## V<sub>2</sub>AuC [R3m]
DFT (LDA) results
volume: 12 Å³/atom

## LaPtGe<sub>2</sub>Si [I4mm]
rev-vdW-DF2 results
energy of formation: -0.7 eV/atom

## B<sub>2</sub>PN [I-42d]
GFN1-xTB (tight binding) results
transverse speed of sound in a polycrystal: 8.025 km/s
elastic Debye temperature: 1280 K

## ZrIrAgIn [F-43m]
DFT (r2SCAN) results
remark: without LO-TO splitting
top optical phonon: 176 cm-1

## EuSb2O4I [P4/mmm]
DFT (PBEsol) results
net moment: 0.8 μB/atom

## La<sub>6</sub>MnZnN<sub>2</sub> [I4/mmm], (110) plane strained biaxially by +2.4%
TM results
net moment: 0.4 μB/atom

## chalcopyrite CuAlSe<sub>2</sub>, (100) plane strained biaxially by -1%
hybrid DFT (HSE06) results
computed smallest direct gap: 2.318 eV
expt.: unstrained CuAlSe2 (I-42d): band gap = 2.65 eV

## CaAg2TiS4 [I-4]
DFT (PBEsol) results
hole mass (harmonic mean over directions): 1.180 m_e
shear modulus (Hill average): 5.50 GPa
Young's modulus (Hill average): 16.00 GPa
elastic constant C11: 66.60 GPa
elastic constant C12: 51.91 GPa

## monoclinic AlNbO<sub>4</sub>
HISS results
computed band gap: 5.9 eV

## Ti6C3N2 [C2/m]
hybrid DFT (HSE06) results
energy of formation: -1.4 eV/atom

## Hf<sub>2</sub>Mn<sub>3</sub>Ir [R-3m], (11-20) plane strained biaxially by -2%
hybrid DFT (HSE06) results
remark: not the ground state
computed band gap: 0.0 eV

## Mg<sub>2</sub>PdO<sub>4</sub> [Cmmm]
hybrid DFT (HSE06) results
computed smallest direct gap: 3.540 eV
hole mass (harmonic mean over directions): 1.999 m_e